Within r2SCAN meta-GGA, La2ScInO6 (space group R-3) is found to have a volume of 13.7 A^3/atom. GaAl₂P₃ (space group Imm2) (+2% [100] uniaxial strain, lateral dimensions fixed) was studied in PBEsol+D3(BJ), where its calculated smallest direct gap equals 1.834 eV. Within PET-OMat-S (machine-learned potential), Ga₅P₃As₂ (space group I4̄m2) is found to have a volume of 22.0 A^3/atom. Within GGA-PBEsol, IrAgCu₃ (space group Cm) (remark: doubtful: it relaxed to a cell whose proportions differ from the given one's by over 8%) is found to have a C33 of 293.4 GPa, a C44 of 50.54 GPa, a Poisson's ratio νH in the Hill approximation of 0.332, a longitudinal sound velocity vl (polycrystalline) of 4.783 km s⁻¹, a polycrystalline transverse sound velocity of 2.399 km s⁻¹ and a θD from the mean sound velocity of 339.8 K. Zr₆AlGa₂N₃ (space group C2/m) was studied in r2SCAN meta-GGA (remark: without LO-TO splitting), where its ω_max(Γ) equals 509 cm-1. Ir₃Sn₂Pb (space group R32) was studied in GGA-PBEsol, where its volume equals 19.7 A^3/atom. LaPdNiZn (space group R3m) was studied in HSE06 hybrid DFT, where its θD from the mean sound velocity equals 240.0 K. Cu3AsTe4 (space group I-42m) (+1% uniaxial strain along [100]) was studied in HSE06 hybrid DFT, where its calculated VBM–CBM gap equals 0.00 eV. Li₄GaBr₅ (space group I4/m) was studied in TASK, where its electron band mass equals 0.37 m_0. K₃H₂F (space group I4/mmm) was studied in GGA-PBEsol, where its calculated smallest direct gap equals 3.874 eV. Within HSE06 hybrid DFT, InGa₅P₆ (space group P3m1) is found to have an electron band mass of 0.20 m_0. YGaF₆ (space group Fm3̄m) was studied in GGA-PBEsol, where its total (electronic + ionic) dielectric constant equals 6.1. TiNi5 (space group Cmmm) was studied in SevenNet-l3i5 (machine-learned potential), where its heat of formation equals -0.34 eV atom⁻¹. Within GGA-PBEsol, Ba2CdO3 (space group P-3m1) is found to have a lowest zone-center optical phonon frequency (negative if imaginary) of 58.79 cm-1, an ε∞ (isotropic average) of 5.032, an orientationally averaged refractive index in the long-wavelength limit of 2.243 and a birefringence Δn (ne − no) of -0.081. When AgGaS2 (I-42d) is measured, the band gap is 2.65 eV. Within DD-r²SCANH, chalcopyrite AgGaS₂ is found to have a calculated VBM–CBM gap of 2.63 eV. Within HSEsol, Mg₄GeSe₅ (space group I4/m) (remark: doubtful: the cell's symmetry or starting geometry may have kept it from a lower structure) is found to have a calculated smallest direct gap of 1.673 eV.